Computed values

Compound  Symmetry  Case  Theory  Remark  Result  expt.
rhombohedral Pb1 Te5 Zn4  R3m, #160  -  AM05  -  calculated VBM–CBM gap 0.63 eV  -
HfSnS4  -  sheet  RPBE  -  EA 6.44 eV  -
rhombohedral ordered Cd0.75Zn0.25S0.75Se0.25  R3m, #160  -  GGA-PBEsol  without LO-TO splitting  top zone-centre optical mode 287 1/cm  -
wurtzite InP  P63mc  -  optB88-vdW  -  volume 26.4 A^3/atom  InP (F-43m): volume 25.41 Å³/atom (diffraction)
Au2In  P63/mmc  -  DFT-LDA  -  electronic density of states near the Fermi level (within about 0.2 eV) 0.272 states/eV per atom  -
monoclinic ordered In0.375Ga0.625N  Pm, #6  +1% biaxial strain in the (001) plane  PW91  -  volume 13.6 A^3/atom  -
trigonal Al1 P2 Sc1  P3m1, #156  -  GGA-PBE  -  formation enthalpy -0.74 eV atom⁻¹  -
antifluorite Mg2Pb  -  -1.5% uniaxial strain along [001]  PW91  -  electronic density of states near the Fermi level (within about 0.2 eV) 0.090 states/eV per atom; strain energy 0.855 meV/atom; axial stress under uniaxial loading (tensile positive) -0.697 GPa  -
orthorhombic Hf1 Mo1 N2  Pnnm, #58  +0.5% uniaxial strain along [010]  PET-OMAD-S (machine-learned potential)  -  strain energy 0.461 meV/atom; axial stress under uniaxial loading (tensile positive) 2.740 GPa  -
rhombohedral Ag1 Cr1 S2  R3m, #160  -  GGA-PBEsol  -  largest on-site spin moment 2.831 μ_B  ordered moment 2.66 μB (for Cr, 1.5 K, neutron powder diffraction)
cubic Mn1 S2  Pa-3, #205  -1.5% uniaxial strain along [111]  GGA-PBEsol  -  magnetic moment per atom 0.33 Bohr magnetons per atom  -
tetragonal Ba2 O6 Sn1 Ti1  P4/mmm, #123  -1.6% biaxial strain in the (100) plane  GGA-PBE  doubtful  harmonic average of the effective mass of holes over crystal directions 1.186 m_0  -
zinc-blende CdSe  -  +1% uniaxial strain along [110]  PBE0  -  calculated VBM–CBM gap 2.01 eV  unstrained CdSe (sphalerite, F-43m): band gap 1.7 eV (300 K, direct)
rhombohedral O3 Sn1 Zn1  R-3, #148  on the lattice of ZnGeO3  HSE06@PBE  -  calculated VBM–CBM gap 3.95 eV  unstrained O3 Sn1 Zn1 (R-3): band gap 3.7 eV (powder, optical absorption)
trigonal C4 Hf1 Mo1 Si2  P3m1, #156  -3% biaxial strain in the (0001) plane, other dimensions held  r²SCAN  -  mean distance to the closest neighbouring atom 1.916 Å; minimum first-shell distance around Hf 2.047 Å; maximum distance from Hf to its first-shell neighbors 2.197 Å  -
marcasite-type NiSb2  -  -1% biaxial strain in the (010) plane  PET-MAD-S 1.6 (machine-learned potential)  -  strain energy 2.166 meV/atom; average in-plane normal stress (+ tensile, − compressive) -1.637 GPa  -
tetragonal Ge2 Ni1 Ru1  P4/mmm, #123  on the lattice of RuNiSi2  GGA-PBEsol  -  product of resistivity and electron mean free path in the ab plane 9.518 10⁻¹⁶ Ω m²; ρ_0 × λ (∥ c) 14.27 10⁻¹⁶ Ω m²  -
Tl2MnF6  P42/mnm  -  PBE+U  -  calculated k-mesh bandgap (can be wider than the actual bandgap, values under 0.1 eV given as 0) 0.00 eV  -
rhombohedral Bi1 Li1 O3  R-3, #148  -  r2SCAN+D4  -  calculated VBM–CBM gap 1.69 eV  Bi1 Li1 O3 (Pccn): optical gap 1.7 eV (diffuse reflectance)
rhombohedral C2 Ge3 Si4 Zr1  R3m, #160  -  rev-vdW-DF2  -  calculated VBM–CBM gap 0.00 eV  -
rhombohedral F4 Na1 P1  R-3m, #166  -  r²SCAN  doubtful  c lattice constant 16.68 Å  -
MgZn2O3  Imm2  -  GGA-PBE  -  a-axis length 3.278 Å; lattice constant b 9.799 Å; c lattice constant 4.599 Å; ρ_calc 4.566 g/cc; mean distance to the closest neighbouring atom 1.991 Å; minimum first-shell distance around Mg 1.980 Å  -
orthorhombic Ga3 Pd1 Sr1  Cmcm, #63  -  r²SCAN  -  electronic density of states near the Fermi level (within about 0.2 eV) 0.279 states/eV per atom  -
orthorhombic Ge1 Si7 V1 W3  Imm2, #44  -  GGA-PBEsol  -  formation enthalpy -0.41 eV atom⁻¹  -